Computed values

Compound; Symmetry; Case; Method; Remark; Result; experimental value
Li6SbAsO8; P2; -; DFT (PBEsol); -; electron effective mass 0.60 electron masses; -
C40 VSi2; P6422; -; PET-MAD-S 1.6 (machine-learned potential); -; volume 12.4 Å³ per atom; volume = 12.82 Å³/atom (diffraction)
Ga4SeS3; -; 2D sheet; DFT-LDA; doubtful; ionization energy 6.40 eV; -
GeSb2SeTe3; -; sheet, +2% uniaxial strain along a shortest lattice vector; DFT (PBE); -; "hole mass (harmonic mean over directions) 0.587 m_e; energy relative to the unstrained cell 1.954 meV/atom; uniaxial stress, positive in tension 1.443 N/m"; -